When unstrained NbScPb2O6 (alloy, Pm-3m) is measured, the band gap is 3.2 eV (optical absorption edge). Within DFT-HSE06, cubic NbScPb₂O₆ (space group Fm-3m, cubic) (at the lattice parameters of Pb₂AlNbO₆) is found to have a theoretical VBM–CBM gap of 3.62 eV. rhombohedral IrMn₃Hf₂ (space group R-3m, rhombohedral) (-3% (11-20) biaxial strain) was studied in HSEsol (remark: not the ground state), where its theoretical VBM–CBM gap equals 0.00 eV. tetragonal CuRhZrSi₂ (space group I-4m2, tetragonal) was studied in DFT-HSE06, where its theoretical VBM–CBM gap equals 0.00 eV. tetragonal SnAuPd (space group I4mm, tetragonal) (at the lattice parameters of AgAuSn) was studied in HISS, where its theoretical VBM–CBM gap equals 0.00 eV. monoclinic BiIn₂LaTe₃S (space group Pm, monoclinic) was studied in B3PW91, where its theoretical VBM–CBM gap equals 1.11 eV. Within DFT-HSE06, orthorhombic Mo₆NbTi (space group Amm2, orthorhombic) is found to have a theoretical VBM–CBM gap of 0.00 eV. Within DFT-HSE06, Ta2W3N5 (space group P-6m2) is found to have a theoretical VBM–CBM gap of 0.00 eV. Within DFT-r2SCAN, tetragonal Pt₂Ti₂GeSi (space group P-4m2, tetragonal) (-2.4% (001) biaxial strain) is found to have a theoretical VBM–CBM gap of 0.99 eV. trigonal SnTiS₂Te₂ (space group P3m1, trigonal) was studied in HSE06+D3(BJ), where its theoretical VBM–CBM gap equals 0.00 eV. monoclinic HgLiBr₃ (space group C2/m, monoclinic) was studied in DFT (LDA), where its theoretical VBM–CBM gap equals 1.65 eV. Within DFT-HSE06, monoclinic In₃PS₃ (space group Cm, monoclinic) (at the lattice parameters of In₃AsS₃) is found to have a theoretical VBM–CBM gap of 1.35 eV. tetragonal BiSeO (space group I4/mmm, tetragonal) (pressure: 2 GPa) was studied in DFT-HSE06, where its theoretical VBM–CBM gap equals 1.07 eV. Y3MoRu4 (space group P4/mmm) was studied in DFT-HSE06, where its theoretical VBM–CBM gap equals 0.00 eV. In the lab, AlGaO3 (alloy, R-3c) shows a band gap of 6.45 eV (film, XPS energy-loss onset). rhombohedral AlGaO₃ (space group R3m, rhombohedral) (pressure: 1 GPa) was studied in HSE06+D3(BJ), where its theoretical VBM–CBM gap equals 4.36 eV. Within revM06, GaAl3N2P2 (space group Pm) is found to have a theoretical VBM–CBM gap of 3.03 eV. hexagonal AlNb₄C₂P (space group P-6m2, hexagonal) was studied in HISS, where its theoretical VBM–CBM gap equals 0.00 eV. orthorhombic CuPtPS₂ (space group Cmc2₁, orthorhombic) was studied in DFT-HSE06, where its theoretical VBM–CBM gap equals 0.82 eV. When BiSBr (Pnma) is measured, the optical gap is 1.96 eV (optical absorption). triclinic BiSBr (space group P-1, triclinic) was studied in HSE06+D3(BJ), where its theoretical VBM–CBM gap equals 2.04 eV. Experimentally, NbTe2 (C2/m) at ambient pressure has a band gap of 0 eV (a metal, no gap). 1T-NbTe₂ (pressure: 0.5 GPa) was studied in DFT-r2SCAN, where its theoretical VBM–CBM gap equals 0.00 eV. Within N12, Ni2Ge2STe3 (space group R3m) is found to have a theoretical VBM–CBM gap of 0.00 eV. Experimentally, Sc2O3 (Ia-3) has a band gap of 6.0 eV (approximate). Within AM05, B-type Sc2O3 (space group C2/m) is found to have a theoretical VBM–CBM gap of 3.49 eV. NiAs-type NiTe (space group P6₃/mmc, hexagonal) was studied in DFT-HSE06, where its theoretical VBM–CBM gap equals 0.00 eV. Within DFT (LDA), InGaAl2SbAs3 (space group Cm) (remark: doubtful: the gap is so narrow that the bands may be crossed or inverted) is found to have a theoretical VBM–CBM gap of 0.02 eV. tetragonal IrCo₂Si₃ (space group P4/mmm, tetragonal) was studied in DFT-r2SCAN, where its theoretical VBM–CBM gap equals 0.00 eV.